TiTaS2Te2, sheet, on the lattice of HfTaS2Te2 | GGA-PBE | theoretical band gap 0.00 eV
Mn₃AgN in No. 115 | GGA-PBEsol | density of states within about 0.4 eV of the Fermi level 0.836 states/eV per atom | largest spin moment on one atom 2.892 μB; vs expt.: Mn3AgN (Pm-3m): ordered moment = 3.1 μB (powder, for Mn, 4.2 K, neutron diffraction)
Cr₃MnSi₄ in No. 146, -0.8% biaxial strain in the (0001) plane | DFT-LDA (remark: doubtful) | largest spin moment on one atom 0.186 μB
TaNbCN in No. 160 | AM05 (remark: doubtful: it includes the strain energy of another functional's geometry) | energy of formation -0.89 eV/atom
Ni2CuSb in Fm-3m | PET-OMat-S (machine-learned potential) | energy of formation -0.08 eV/atom
HgGeS₂, free-standing 2D crystal | DFT-LDA (remark: doubtful) | work function 5.81 eV
lead selenide in No. 194 | LAK (remark: doubtful: it includes the strain energy of another functional's geometry) | energy of formation -0.61 eV/atom; vs expt.: PbSe (Fm-3m): formation enthalpy = -102.9 kJ/mol, or -0.5332 eV/atom (298 K)
Co₂NBr in No. 156 | GGA-PBE (remark: doubtful) | net moment 0.24 μB/atom
MnFeBr₄, free-standing 2D crystal, on the lattice of MnFeCl4 | GGA-PBEsol | work function 5.13 eV
CaCdCl4, sheet, +3% uniaxial strain in its plane, at right angles to a shortest lattice vector | PET-OMat-S (machine-learned potential) (remark: without LO-TO splitting) | top optical phonon 260 cm-1
ZnAl₂P₂I₂ in No. 160, at 3 GPa | r2SCAN+rVV10 | density of states within about 0.4 eV of the Fermi level 0.344 states/eV per atom
CdI2-type cobalt(II) bromide, spins alternating (10-11) planes | rev-vdW-DF2 | theoretical band gap 0.00 eV; vs expt.: CoBr2 (P-3m1): band gap = 3.0 eV (film, 1 layer, scanning tunnelling spectroscopy)
H₄MgZnO₄ in No. 12, +1.5% uniaxial strain along [010] | PBE+D3(BJ) (remark: without LO-TO splitting) | top optical phonon 3705 cm-1
Al3InP4 in P-43m | SCAN | theoretical band gap 2.05 eV
ZrSi₅N₈ in No. 82 | DFT-LDA | volume 10.3 Å³/atom
InGa₂Al₂N₅ in No. 160 | MACE-MPA-0+D3(BJ) (machine-learned potential) | shear modulus (Hill average) 89.79 GPa | Young's modulus (Hill average) 229.4 GPa | elastic constant C11 315.8 GPa | elastic constant C12 106.1 GPa | elastic constant C13 79.20 GPa | elastic constant C33 389.2 GPa
tin disulfide, free-standing 2D crystal, +1% uniaxial strain along a shortest lattice vector | GGA-PBE | ionization energy 6.84 eV
FeC2N2S2 in P-1, +1.6% biaxial strain in the (001) plane | rVV10 | lattice constant a 3.723 Å | lattice constant b 5.518 Å | lattice constant c 5.840 Å | density 2.555 g/cm³ | mean distance to the nearest neighbour 1.420 Å | shortest distance from C to its first shell of neighbours 1.177 Å
Sn2GeSiN4 in Pmc21 | HSE06@PBE | theoretical band gap 1.10 eV
alpha-cristobalite SiO2 in P41212 | DFT-LDA | volume 14.0 Å³/atom; vs expt.: volume = 14.35 Å³/atom (diffraction)
α-MnS in Fm-3m | CHGNet 0.3.0 (machine-learned potential) (remark: not the ground state) | volume 17.1 Å³/atom; vs expt.: volume = 17.82 Å³/atom (diffraction)
niobium disulfide, free-standing 2D crystal | GGA-PBE | density of states within about 0.2 eV of the Fermi level 0.592 states/eV per atom | mean in-plane Young's modulus of the sheet 84.38 N/m
PtCoSi₂ in No. 11, on the lattice of PtPdSi2 | DFT-LDA | density of states within about 0.2 eV of the Fermi level 0.360 states/eV per atom
AlBAs₂ in No. 187 | PET-MAD-S 1.6+D3(BJ) (machine-learned potential) (remark: doubtful: it relaxed to a cell whose proportions differ from the given one's by over 8%) | energy of formation 0.52 eV/atom
GdYNi₂P₈ in No. 139 | PBE+U | lattice constant a 10.43 Å | lattice constant c 8.191 Å
SnMgO₂ in No. 36, at 1 GPa | DFT-LDA | theoretical smallest direct gap 1.568 eV
GeTa₄C₄Sn in No. 156 | MACE-MPA-0 (machine-learned potential) | lowest optical phonon at the zone centre (negative if imaginary) 35.99 cm⁻¹
Mn2OSe in I-4m2 | DFT-LDA (remark: not the ground state) | density of states within about 0.2 eV of the Fermi level 0.777 states/eV per atom | mean Fermi velocity 1.529 10⁵ m/s | spin polarisation near the Fermi level 29.72 % | largest spin moment on one atom 2.530 μB
anatase (titanium dioxide), +2% uniaxial strain along [110], other dimensions held | GW (G₀W₀@PBEsol) | theoretical smallest direct gap 3.955 eV; vs expt.: unstrained TiO2 (anatase, I41/amd): smallest direct gap = 3.98 eV (experiment quoted from earlier work)
HfCoNiSi₂ in No. 119 | GGA-PBEsol | lattice constant a 3.688 Å | lattice constant c 9.630 Å | density 8.935 g/cm³ | mean distance to the nearest neighbour 2.356 Å | shortest distance from Co to its first shell of neighbours 2.233 Å | longest distance from Co to its first shell of neighbours 2.233 Å
NaLaZr₂O₆ in No. 123 | GGA-PBE | bulk modulus 157 GPa
Mn₃Fe₅ in No. 35, +2.25% shear strain between [100] and [001] | GGA-PBEsol | net moment 1.63 μB/atom